Calculated properties

rev-vdW-DF2 run on Bi8Se3 (R-3m) finished: D_calc = 8.87 g/cm^3, formation energy with respect to competing phases = 7 meV atom⁻¹, Fermi-level density of states = 0.09 per eV per atom
r2SCAN run on Ba2AuScO4 (P4/mmm), (110) surface (remark: may be polar) finished: specific surface energy = 1.8 J m-2
r2SCAN run on Mn4Fe2Ga3 (I4/mmm) finished: D_calc = 7.36 g/cm^3, formation energy with respect to competing phases = 67 meV atom⁻¹, cohesive energy of the solid = 3.53 eV atom⁻¹, Fermi-level density of states = 0.52 per eV per atom
r2SCAN+rVV10 run on Sc3SbSe2 (P-3m1) finished: Wulff-averaged surface energy = 0.657 J m-2, Wulff area fraction of the main facet family = 100 %, degree of flatness of the equilibrium particle shape = 1, equilibrium crystal shape (ECS) elongation = 1, Wulff crystal sphericity = 0.81, nanoparticle formation energy (size 5 nm) = -1.460 eV atom⁻¹
r2SCAN run on Co (cobalt) (Im-3m) finished: highest magnetic moment on any atom = 2.03 Bohr magnetons, saturation magnetisation μ_0M_s = 2.04 T, absolute spin polarisation at the Fermi level = 72 %, energy of the lowest non-ferromagnetic order relative to the ferromagnetic state = 324 meV per magnetic atom; vs expt.: Co (Im-3m): ordered moment 1.7 μB (film, for Co); Co (bcc, Im-3m): saturation magnetisation 0.901 T (1.1 nm film on GaAs(001))
r2SCANh run on ScMoO4 (Pbcn) finished: volume = 11 Å³/atom
HSE06 run on C6I6 (hexaiodobenzene) (P21/c) finished: calculated band gap = 2.0 eV
r2SCAN run on HfMoN2 (Pmmn) finished: calculated band gap = 0.0 eV
HSE06 run on MgGa2GeN4 (Pmn21) finished: calculated smallest valence-to-conduction band separation at the same k-point = 3.63 eV
r2SCAN run on Ni5Ge3 (C2/c), N_i center finished: binding energy of an extra nitrogen atom to the host lattice = -1.90 eV, excess volume of the cell with one added N atom over the pristine cell = 10.5 Å^3, Δμ_tot of the cell upon incorporation of a single N atom = 0.00 Bohr magnetons
LDA run on Y31RhAg32 (Im-3m) finished: bulk elastic modulus = 84 GPa
r2SCAN run on Hf7WO16 (Fm-3m) finished: formation energy from the elements = -3.5 eV atom⁻¹
r2SCAN run on Ti2CrRh (P4/mmm), (101) surface finished: vacuum work function = 3.8 eV
r2SCAN run on Pd6Ag5Sb (Immm), (001) surface finished: specific surface energy = 1.2 J m-2
HSE06 run on CsAlO2 (Fd-3m), neutral O vacancy finished: change in total cell magnetization due to one vacancy = 0.00 Bohr magnetons
r2SCAN run on Mn2Fe3Al4 (P-3m1), spin-restricted finished: volume = 12 Å³/atom
r2SCAN+U, scaled to measurement run on MgGaAlSe4 (I-4) finished: E_em(Mn²⁺) from r²SCAN+U = 2.22 eV
r2SCAN run on ScFe3Si2 (P6/mmm) finished: E_surf for the lowest-energy termination of the most easily formed face = 1.92 J m-2, electron work function for the energetically most favorable surface orientation and termination = 3.48 eV
r2SCAN run on Cd3N2 (cadmium nitride) (Ia-3), spin-restricted finished: D_calc = 7.61 g/cm^3, cohesive energy of the solid = 2.13 eV atom⁻¹, Fermi-level density of states = 0.019 per eV per atom; vs expt.: Cd3N2 (Ia-3): density 7.67 g/cm³
LDA against the same mixture relaxed again run on η-Hf3N2, compare: mixture finished: energy above the competing phase assemblage in the local-density approximation = 0.0 meV atom⁻¹
r2SCAN+rVV10 run on GaGeSb (P-3m1), (01-12) surface finished: ionization potential = 4.6 eV
HSE06+D3 run on Mg2In2Se4S (P-3m1) finished: formation energy from the elements = -1.0 eV atom⁻¹
r2SCAN run on Mg2IrAl (F-43m) finished: magnetic moment per atom = 0.0 μB/atom
r2SCAN+U run on Ba2CrWO6 (I4/mmm) finished: D_calc = 7.77 g/cm^3, formation energy with respect to competing phases = 34 meV atom⁻¹
r2SCAN+rVV10 run on InSn2Bi (Pmmn) finished: D_calc = 8.28 g/cm^3, formation energy with respect to competing phases = 68 meV atom⁻¹, cohesive energy of the solid = 2.98 eV atom⁻¹, Fermi-level density of states = 0.45 per eV per atom
HSE06 run on KSmTe2 (R-3m) (remark: 4f levels left out) finished: calculated band gap = 1.9 eV
r2SCAN run on In3GaP4 (I-42m) finished: calculated band gap = 1.2 eV; vs expt.: In0.75Ga0.25P (P63mc): band gap 1.6 eV (nanostructure, 10 K, photoluminescence assigned to band-to-band emission)
r2SCAN run on Zr4PtGa (P4/mcc), (111) surface finished: vacuum work function = 3.8 eV
r2SCAN+rVV10 run on monoclinic aluminum niobate, V_O[0] center finished: change in total cell magnetization due to one vacancy = 0.00 Bohr magnetons
r2SCAN run on Sc2Mn3RhSi4 (P-4m2), (112) surface finished: specific surface energy = 1.7 J m-2
the study of a defect (r2SCAN, against HSE06's band edges) run on Bi2ZrO5 (Pnma), interstitial Mg finished: E_form (mid-gap Fermi level, growth conditions favoring the defect) = 1.88 eV, midgap interstitial formation energy E_form relative to the elemental phase = -1.92 eV
r2SCAN run on CeCo2Si2 (I4/mmm) finished: r.m.s. velocity on the Fermi surface = 2.65 10⁵ m/s, plasma frequency for light polarized along a = 3.28 eV, unscreened plasma frequency along b = 3.28 eV, c-axis plasma frequency = 3.64 eV